DFT results

formula, space group, case, theory, ionization potential (IP) [eV], experiment
Ba2Se3(110), "I41md, tetragonal", 8.6 Å thick film, HSE06, 5.05, -
BaHfSe3(010), "Cmcm, orthorhombic", 10.7 Å thick film, WC, 4.45, -
chalcopyrite Ga0.5Al0.5As(110), -, 14.0 Å thick film, PBEsol, 5.13, -
Na2CrO4, I-42m, "(100) surface, 11.0 Å film", HSE06, 7.70, -
γ′-GaSe, R-3m, "sheet, 2 layers", rev-vdW-DF2, 5.63, GaSe (P-6m2): ionisation energy = 5.4 eV (ultraviolet photoemission in ultrahigh vacuum)
ZnAlAsSe, R3m, "(11-20) surface, 8.0 Å film", r2SCAN, 5.86, -
Pb4SSe3, P21/m, "(100) surface, 8.6 Å film", r2SCAN, 4.75, -
Tl2HSBr, -, "film, in (100) orientation,, approximately 12 Å thick, indexed in the ordered unit cell, with K on the outermost Tl sites", r2SCAN, 4.85, -
tetragonal SrWO4(101), -, 4.9 Å thick film, r²SCAN+SOC, 7.17, -
InAl3P2Sb2(11-20), "R3m, rhombohedral", 6.3 Å thick film, PBEsol, 5.12, -
KNaCdSnS4(100), "I-4, tetragonal", 17.4 Å thick film, PBEsol+D3, 5.97, -
LaScO3(11-20), "P-6m2, hexagonal", 11.9 Å thick film, PBEsol, 4.89, -
NaInSi2O6 clinopyroxene(001), -, 5.1 Å thick film, HISS, 7.60, -
Cs2GeI4(100), "I4/mmm, tetragonal", 14.5 Å thick film, PBEsol, 4.68, -
KAgSe(100), "P4/nmm, tetragonal", 13.3 Å thick film, r²SCAN+D3(BJ)-ATM, 3.61, -
MgHg4STe4(100), "I-4m2, tetragonal", 9.1 Å thick film, HSE06, 5.58, -